Calculated properties

antifluorite rubidium telluride (Fm$\bar{3}$m) | rSCAN | volume per atom 52.3 Å^3/atom
alpha-germanium | DFT-LDA | volume per atom 22.3 Å^3/atom [measured: volume = 22.64 Å³/atom (298 K, diffraction)]
double perovskite strontium magnesium tungstate (I4/m), uniaxial strain ε = -0.8% along [001] | DFT (PBE) | volume per atom 12.8 Å^3/atom
WC-type niobium nitride | rSCAN | volume per atom 10.8 Å^3/atom [measured: volume = 10.44 Å³/atom (diffraction)]
K$_2$TaCl$_6$ (potassium hexachlorotantalate(IV)) (Fm$\bar{3}$m) | DFT (PBEsol) | volume per atom 25.7 Å^3/atom [measured: volume = 27.72 Å³/atom (293 K, diffraction)]
emplectite (BiCuS$_2$), +1.2% equibiaxial strain in (001) | RPBE | volume per atom 24.3 Å^3/atom [measured: unstrained BiCuS2 (Pnma): volume = 21.85 Å³/atom (diffraction)]
Pb2HfZrO6 (I4mm), -2% biaxial strain in the (110) plane | r2SCAN meta-GGA | volume per atom 14.0 Å^3/atom
GeSi$_3$Ti$_3$Zr (Pm), +1.2% equibiaxial strain in (001) | PET-OMat-S (machine-learned potential) | volume per atom 16.2 Å^3/atom
stannite Cu$_2$HgSiTe$_4$ (I$\bar{4}$2m) | MACE-MPA-0+D3(BJ) (machine-learned potential) | volume per atom 27.7 Å^3/atom
FeMnNi$_9$Pt (P4mm) | DFT (PBE) | volume per atom 11.6 Å^3/atom
CuAu-ordered AsGa$_2$Sb (P$\bar{4}$m2), uniaxial strain ε = +0.5% along [001] | DFT (PBEsol) | volume per atom 25.6 Å^3/atom
Co2GeSi (P21), -1% biaxial strain in the (001) plane | SevenNet-0 (machine-learned potential) | volume per atom 11.6 Å^3/atom
C$_3$HfSi$_3$Sn (P3m1) | rev-vdW-DF2 | volume per atom 13.8 Å^3/atom
GeSiVZr (Pmm2), under 5 GPa pressure | DFT (PBEsol) | volume per atom 15.5 Å^3/atom
O$_6$Si$_2$Ti (C222), +2% equibiaxial strain in (001) | DFT (PBE) | volume per atom 16.4 Å^3/atom
In2GaAlO6 (R3) | DFT (PBE) | volume per atom 11.2 Å^3/atom
CuFeV2O7 (C2), +0.8% biaxial strain in the (010) plane | DFT (PBEsol) | volume per atom 11.8 Å^3/atom
CdCoGaO$_4$ (Pnma) | PBE+U | volume per atom 10.2 Å^3/atom
B2 AuMg | PET-OMat-S (machine-learned potential) | volume per atom 18.0 Å^3/atom [measured: volume = 17.31 Å³/atom (diffraction)]
alpha-aluminum fluoride | DFT (PBE) | volume per atom 11.6 Å^3/atom [measured: volume = 10.92 Å³/atom (diffraction)]
Ca$_2$O$_6$TiZr (I4/m) | rigid-ion Morse (force field) | volume per atom 12.3 Å^3/atom
In4AlN5 (C2/m) | GFN1-xTB (tight binding) | volume per atom 13.5 Å^3/atom
La2Ti2O7 (Cmc21), -0.5% biaxial strain in the (010) plane | DFT (PBEsol) | volume per atom 12.4 Å^3/atom [measured: unstrained La2Ti2O7 (P21): volume = 12.65 Å³/atom (diffraction)]
Al$_5$CuNiPt$_2$ (P3m1), uniaxial strain ε = -1.5% along [0001] | DFT (PBEsol) | volume per atom 16.2 Å^3/atom